DFT results

SevenNet-l3i5 (machine-learned potential) predicts that CuAu-I Ga0.5Al0.5As (remark: without LO-TO splitting) has a highest Γ-point phonon frequency of 333 cm^-1.
HSE06@PBE predicts that ZnCs4Cl6 (space group Im-3m) (+1.5% uniaxial strain along [001]) has a computed VBM–CBM gap of 5.23 eV.
DFT-PBEsol predicts that ordered Mg0.5Zn0.5S (space group Cm) has an E_f of -1.11 eV per atom.
PBE+D3(BJ) predicts that Al2LuLaO6 (space group Pmma) (Pmma order with 67% unlike pairs) (remark: doubtful: it includes the strain energy of another functional's geometry) has an energy relative to the Imm2 ordering of 11.09 meV atom⁻¹.
DFT-PBE gives fluorite-type NiSi2 (+0.75% shear strain between [001] and [110]) a D(E) averaged from about 0.2 eV below to about 0.2 eV above EF of 0.304 states/eV per atom, a mean carrier speed at the Fermi energy of 6.832 10⁵ m/s, a ΔE vs. the undeformed cell of 0.170 meV atom⁻¹ and a shear stress of 0.553 GPa.
DFT (LDA) predicts that Ge11Si3 (space group Cm) has a me* of 0.13 m_e.
HSE06@PBE predicts that MoSSe (space group P3m1) (+0.75% biaxial strain in the (0001) plane) has a computed VBM–CBM gap of 0.94 eV. Experiment gives MoSSe (P3m1) an optical gap of 1.68 eV (film, 1 layer, photoluminescence).
DFT-PBE gives Zr2LaRbO6 (space group Amm2) (+2.4% biaxial strain in the (001) plane) a ΔE vs. the undeformed cell of 14.42 meV atom⁻¹ and a ⟨σ∥⟩ (tension positive) of 6.535 GPa.
SevenNet-l3i5 (machine-learned potential) gives Cu7InO4 (space group P2/m) an atomic volume of 13.8 Å3/atom.
r2SCAN+rVV10 predicts that B4N3Sb (space group Amm2) (remark: doubtful) has a b of 13.63 angstrom.
vdW-DF-C09 gives InGaN2 (space group P3m1) a computed direct gap Eg,dir of 0.233 eV. In experiments on In0.5Ga0.5N (alloy, wurtzite, P63mc), the band gap is 1.75 eV (film, 295 K, optical absorption).
DFT-PBEsol predicts that TeO2 (space group P212121) has an atomic volume of 14.9 Å3/atom. As measured, it has a volume of 15.23 Å³/atom (diffraction).
PBE+rVV10L gives Co8Nb3Ti (space group P-4m2) (-1.5% biaxial strain in the (001) plane) (remark: doubtful: it includes the strain energy of another functional's geometry) a ΔE vs. the undeformed cell of 4.694 meV atom⁻¹.
DFT-PBEsol predicts that hexagonal GaN (remark: without LO-TO splitting) has a highest Γ-point phonon frequency of 677 cm^-1. Experiment gives it a highest zone-centre phonon of 692 cm⁻¹ (300 K, inelastic x-ray scattering).
AM05 gives HfTiV2S8 (space group Cmm2) (remark: doubtful) an atomic volume of 18.7 Å3/atom.
DFT-PBE gives ScYO3 (space group R-3c) a lowest optical phonon frequency at Γ (imaginary shown as negative) of -171.0 cm^-1.